HSE06+D3(BJ) gives a sheet of GeP (R3̄m) (2-layer-thick film) a conduction band minimum below the vacuum level of 4.42 eV.
DFT-HSE06 gives the (110) surface of IrNi5Zn4 (P4/mmm) (5.6 Å film) an E_vac − E_F of 4.58 eV.
r2SCAN+rVV10 predicts that Ga incorporated on the Si sublattice (site 1 of 3) in Zr₂Co₁₂Si₇ (P6̄) (1 in every 14 substituted) has a total spin magnetic moment of the cell of 8.932 Bohr magnetons and a largest local magnetic moment (spin contribution) of 1.202 Bohr magnetons.
r2SCAN+SOC predicts that a neutral Ca vacancy defect in CaZnGe (P6₃/mmc) (24-atom supercell, referenced to the pure elements) has a formation energy of 3.49 eV.
DFT-PBEsol gives Ni₃Pt₃Al₂ (Fmmm) (remark: doubtful: the cell and its end members may not have kept one structure) a mixing energy relative to Ni₃Al and Pt₃Al in the Pm3̄m structure of -38.71 meV atom⁻¹.
DFT (LDA) predicts that Al incorporated on the C sublattice in 3R beta-CuCNS (1 in every 13 substituted) has a total spin magnetic moment of the cell of 1 Bohr magnetons and a largest local magnetic moment (spin contribution) of 0.598 Bohr magnetons.
vdW-DF-cx gives Ga incorporated on the Te sublattice (site 3 of 5) in In₇Te₁₀ (R32) (1 in every 20 substituted) a computed largest spacing between adjacent energy levels near the Fermi level of 0.521 eV and a computed occupied-unoccupied gap of 0.000 eV.
DFT-HSE06 predicts that CuMoO₄ (Cmcm) has a mean atomic volume of 13.1 A^3/atom. In experiments on CuMoO4 (P-1), the volume is 11.13 Å³/atom (diffraction).
r2SCAN+SOC gives Nb substituting for W (next to 8 W) in Ta4W5 (I4/mmm) (1 in 15) a density of states within about 0.4 eV of the Fermi energy of 0.724 states/eV per atom.
rMS-RPBEl gives the HfCuSiAs (100) surface (P4/nmm) (slab thickness = 3.6 Å) (remark: doubtful) an E_vac − E_F of 4.57 eV.
DFT-PBEsol predicts that a neutral Pd vacancy defect in ordered Pd₂ZnSn₀.₅Ge₀.₅ (P4/mmm) (32-atom supercell, referenced to the pure elements) has a formation energy of 1.04 eV.
MS-B86bl predicts that Sc incorporated on the Hf sublattice (site 2 of 4) in Hf₇C₃ (R3̄m) (1 in every 28 substituted) (remark: doubtful: it includes the strain energy of another functional's geometry) has a substitution energy of 0.91 eV.
r2SCAN+D3(BJ)-ATM gives the neutral H interstitial in CsScHgF₆ (P312) (27 atoms per supercell) a computed largest spacing between adjacent energy levels near the Fermi level of 2.196 eV and a computed occupied-unoccupied gap of 0.800 eV.
PET-OMAD-S (machine-learned potential) gives Y₆Cu₆InGe₂ (C2/m) an enthalpy of formation of -0.45 eV/atom.
HSE06+D3(BJ) predicts that Ga incorporated on the Nb sublattice (next to 3 S and 3 Se) in ordered NbSnS₃.₅Se₀.₅ (P3m1) (1 in every 6 substituted) has a substitution energy of 1.88 eV.
DFT-PBEsol predicts that the (100) surface of MnPt2Cu6 (C2/m) (21.0 Å film) (remark: not the ground state) has a specific surface energy of 1.99 J m⁻².
DFT-HSE06 predicts that the (100) surface of HfGeSi2O8 (Cmm2) (9.2 Å film) has a specific surface energy of 1.09 J m⁻².
LDA (VWN)+SOC predicts that Sb2STe2 (R-3m) has a computed direct gap E_g,dir of 0.201 eV.
DFT-r2SCAN predicts that the AuSn₄Sb₂ (110) surface (C2/m) (slab thickness = 7.9 Å) has a mean nearest-neighbour distance of 2.758 Å, a z_max − z_min of the slab's atomic positions of 7.571 Å and a shortest interatomic distance of 2.705 Å.
DFT-r2SCAN predicts that ordered Ta₀.₂Nb₀.₈Mn (P4/mmm) has a mean atomic volume of 14.2 A^3/atom.
DFT-PBEsol gives a neutral Sn interstitial in Sn5Ge10Si (P3m1) (48-atom cell) (remark: doubtful: a reported test of magnetic order or of stability may not show what is said of it) a maximum displacement of a host atom from its unrelaxed position of 3.250 Å.
DFT (LDA) gives a (11-20) film of HfZrBiSb (thickness ≈ 10 Å, Pb substituted for the outermost Bi) an E_vac − E_F of 4.22 eV.
PET-OMat-S (machine-learned potential) gives Mg₄ScSe₅ (I4/mmm) an enthalpy of formation of -1.28 eV/atom.
HISS+SOC predicts that the Cs₂HfCl₄Br₂ (100) surface (C2/m) (slab thickness = 19.1 Å) has a conduction band minimum below the vacuum level of 1.82 eV.
PET-OMat-S (machine-learned potential) predicts that Pd2InAl (P4/mmm) has an enthalpy of formation of -0.70 eV/atom.
DFT-r2SCAN predicts that Pt incorporated on the Ti sublattice in Tl₂InTiCl₆ (R3̄) (1 in every 4 substituted) (remark: doubtful) has a total spin magnetic moment of the cell of 4 Bohr magnetons.
mBEEF predicts that Sc₄GeSe₃ (I4/mmm) has a density of states within about 0.4 eV of the Fermi energy of 0.408 states/eV per atom.
DFT-PBEsol gives LiSr4B3N6 (Im-3m) a directional harmonic mean hole mass ⟨1/m_h*⟩⁻¹ of 0.727 m0.
SCAN+rVV10 gives F incorporated on the N sublattice in δ′-Ti₂N (I4₁/amd) (1 in every 10 substituted) (remark: doubtful: it includes the strain energy of another functional's geometry) a substitution energy of 1.21 eV.
r2SCAN+D3(BJ) gives Bi incorporated on the Ge sublattice in Zn₂GeO₄ (I4₁/amd) (1 in every 4 substituted) (remark: doubtful) a total spin magnetic moment of the cell of 0.375 Bohr magnetons and a largest local magnetic moment (spin contribution) of 0.065 Bohr magnetons.
DFT-HSE06 predicts that a (001) film of Zr₂C (thickness ≈ 9 Å, V substituted for the outermost Zr) has a computed E_g of 0.00 eV.
mBEEF gives a neutral native Hf interstitial in HfFeGe (P4/nmm) (24 atoms per supercell) (remark: doubtful: the average over energy may be far from the value at the Fermi level itself, and can even change the other way) a density of states within about 0.4 eV of the Fermi energy of 0.496 states/eV per atom.